DFT results

formula, symmetry, expt., method, remark, result
Pt3S2, "R-3m, no. 166", -, r²SCAN+rVV10, -, volume 17.1 Å³/atom
CaTi2Te5, "C2/m, no. 12", -, DFT (r2SCAN), -, E_f -1.06 eV/atom
B2S3, R3, B2S3 (P21/c): volume = 20.04 Å³/atom (diffraction), DFT (r2SCAN), -, volume 52.9 Å³/atom
Mg2Mn3O8, "R-3m, no. 166", -, hybrid DFT (HSE06), -, computed min. direct gap 4.19 eV; mass density 4.03 g/cm^3; energy above the lowest-energy combination of other phases 27 meV/atom
Ca3FeO5, "P63/mmc, no. 194", -, DFT (r2SCAN), -, net magnetization per magnetic atom after relaxation of the spin directions 0.00 μ_B
NiGa, "P6/mmm, no. 191", NiGa (Pm-3m): volume = 12.09 Å³/atom (diffraction), DFT (r2SCAN), -, volume 13.9 Å³/atom
Rb3SmSb2, "Cmce, no. 64", -, r²SCAN+rVV10, 4f levels left out, computed energy band gap 1.37 eV
CdSnSb2, I-42d, -, r²SCAN+rVV10, -, rigidity modulus 20 GPa; Young's modulus (Y) 52 GPa
MnFe2IrO6, "Ibca, no. 73", -, hybrid DFT (HSE06), -, computed energy band gap 1.77 eV
In6B, "C2/m, no. 12", -, DFT (r2SCAN), -, net spin moment 0.00 μB/atom
orthorhombic BeSiN2, Pna21, "density = 3.24 g/cm³ (298 K, X-ray)", hybrid DFT (HSE06), -, computed min. direct gap 6.66 eV; mass density 3.26 g/cm^3; energy above the lowest-energy combination of other phases -140 meV/atom
Ni2Pt3, "P-1, no. 2", -, DFT (r2SCAN), -, E_f -0.09 eV/atom